[DFT (PBE)] cobalt nickel fluoride CoNiF4 (space group #65): volume = 11.7 Å³/atom
[GFN1-xTB (tight binding)] ZrW3S3Se5 (space group #156): volume = 19.2 Å³/atom
[PET-OMat-S (machine-learned potential)] hexagonal vanadium diboride: volume = 7.9 Å³/atom; vs measured: volume 7.82 Å³/atom (diffraction)
[PBE+U] Ni3Li2O3F2 (space group #139): volume = 9.1 Å³/atom
[SevenNet-0 (machine-learned potential)] SrCaGe2O6 (space group #123): volume = 11.2 Å³/atom
[DFT (PBE)] MnBi (manganese bismuthide) (space group #194): volume = 23.0 Å³/atom; vs measured: volume 24.50 Å³/atom (diffraction)
[PET-OMat-S+D3(BJ) (machine-learned potential)] jadeite (AlNaSi2O6), biaxially strained by +0.75% in the (001) plane: volume = 10.3 Å³/atom; vs measured: unstrained AlNaSi2O6 (C2/c): volume 10.02 Å³/atom (73 K, diffraction)
[DFT (PBE)] magnesium zinc tungsten oxide MgZnW2O8 (space group #3): volume = 11.4 Å³/atom
[SevenNet-0 (machine-learned potential)] D022 niobium trialuminide: volume = 16.1 Å³/atom
[PET-OMat-S (machine-learned potential)] Hf3MoN4 (space group Cmmm): volume = 11.3 Å³/atom
[PET-OMat-S (machine-learned potential)] TiVO4 (space group Cmmm), +1% uniaxial strain along [001]: volume = 10.5 Å³/atom
[GFN1-xTB (tight binding)] tin silicide SnSi2 (space group #12): volume = 24.9 Å³/atom
[SevenNet-0 (machine-learned potential)] InGa4P5 (space group Imm2): volume = 21.8 Å³/atom
[PET-MAD-S 1.6+D3(BJ) (machine-learned potential)] TiSiO4 (titanium orthosilicate) (space group #12), +3% uniaxial deformation along [010]: volume = 9.9 Å³/atom
[DFT (PBEsol)] zirconium niobium tungsten carbide ZrNbWC3 (space group #156): volume = 11.2 Å³/atom
[DFT (PBE)] yttrium gallium aluminum oxide Y2GaAlO6 (space group #187): volume = 12.5 Å³/atom